Within r²SCAN, Al4 As2 Cd1 P2 S1 (Pm) is found to have a volume of 22.2 Å³ per atom. Cd4 S4 Se1 Zn1 (P1) (ε_[010] = -0.5%, uniaxial) was studied in HSE06, where its volume equals 24.9 Å³ per atom. Co1 Fe7 (Fm3̄m) was studied in r²SCAN, where its volume equals 11.9 Å³ per atom. Pt1 Se10 V2 Zr2 (P3m1) was studied in rev-vdW-DF2, where its volume equals 22.3 Å³ per atom. Within SevenNet-0 (machine-learned potential), Ni4AuSn (C2/m) is found to have a volume of 13.7 Å³ per atom. Cu1 Mn2 Ni2 Pd1 (I4mm) was studied in PBEsol, where its volume equals 12.3 Å³ per atom. AsO2 (Pmna) (at 1.5 GPa) was studied in rev-vdW-DF2, where its volume equals 13.4 Å³ per atom. Measurements on AsO2 (Pnma) at ambient pressure find a volume of 13.63 Å³/atom (diffraction). Within HSE12s+SOC, GaSnBi2 (Fm-3m) is found to have a volume of 28.1 Å³ per atom. Co1 Cu4 In1 (F4̄3m) (biaxial ε∥ = -0.8%, (001) plane) was studied in r²SCAN (remark: doubtful: the cells may be in different spin or electronic states, so their differences needn't come from the stated change), where its volume equals 13.3 Å³ per atom. Within PET-OMat-S (machine-learned potential), La2Ru2CPb2 (C2/m) (at 2 GPa) is found to have a volume of 22.6 Å³ per atom. Pd5 Zn3 (Cmmm) (biaxial ε∥ = -3%, (010) plane) was studied in r²SCAN, where its volume equals 14.0 Å³ per atom. Within HSE06+D3, As2 Ba1 F8 (C2/m) is found to have a volume of 15.5 Å³ per atom. Au5 Cu1 (P6̄2m) was studied in SevenNet-l3i5 (machine-learned potential), where its volume equals 17.3 Å³ per atom. Hf1 Mn2 V6 (C2/m) was studied in HSE06, where its volume equals 13.3 Å³ per atom. Within PBEsol, Ag1 Sb1 Tl2 (Amm2) (pressure: 2 GPa) is found to have a volume of 26.2 Å³ per atom. Within r²SCAN, C4 Si1 Ta2 Ti1 (P3m1) (biaxial ε∥ = -2%, (101̄0) plane) is found to have a volume of 12.6 Å³ per atom. As1 Ge1 P1 Pb1 Sn1 (P1) was studied in LDA, where its volume equals 25.0 Å³ per atom. C₄H₉PO₄Te (Pc) was studied in rVV10, where its volume equals 11.9 Å³ per atom. Within MACE-MPA-0 (machine-learned potential), α-alane (AlH₃) (pressure: 20 GPa) is found to have a volume of 6.5 Å³ per atom. When AlH3 (Pnnm) at ambient pressure is measured, the volume is 9.52 Å³/atom (293 K, diffraction). Within r2SCAN+SOC, Mo1 N2 Ta3 (P3m1) (biaxial ε∥ = +3%, (0001) plane) is found to have a volume of 13.4 Å³ per atom. Within rev-vdW-DF2, Sb3InTe6 (R3m) is found to have a volume of 32.2 Å³ per atom. Within SCAN+rVV10, Pt7AuSn (Imm2) is found to have a volume of 15.4 Å³ per atom. CsCl-type RhIn (Pm-3m) was studied in PBEsol, where its volume equals 16.2 Å³ per atom. As measured, RhIn (Pm-3m) has a volume of 16.32 Å³/atom (diffraction). Within PBEsol, Ir7 Ni1 (I4/mmm) is found to have a volume of 13.7 Å³ per atom. Nb1 Pt1 S3 Se1 (P3m1) was studied in rVV10, where its volume equals 20.5 Å³ per atom. Cr7 Ga1 (I4/mmm) was studied in SevenNet-0 (machine-learned potential), where its volume equals 12.0 Å³ per atom. Within PBEsol, Cl12 Cu2 Si1 Sn1 (P1̄) is found to have a volume of 25.8 Å³ per atom. Within PBEsol, As1 Te2 (P3̄m1) is found to have a volume of 26.8 Å³ per atom. Co2 Mn3 (C2/c) was studied in MEAM (force field), where its volume equals 11.6 Å³ per atom. ScZrP2 (Imma) was studied in PBEsol, where its volume equals 17.9 Å³ per atom. Within PBEsol, Mo2 Ru5 (R3̄m) is found to have a volume of 14.0 Å³ per atom. Within HSE06, Au4 Ti1 (Pnma) (biaxial ε∥ = +1.5%, (001) plane) is found to have a volume of 17.2 Å³ per atom.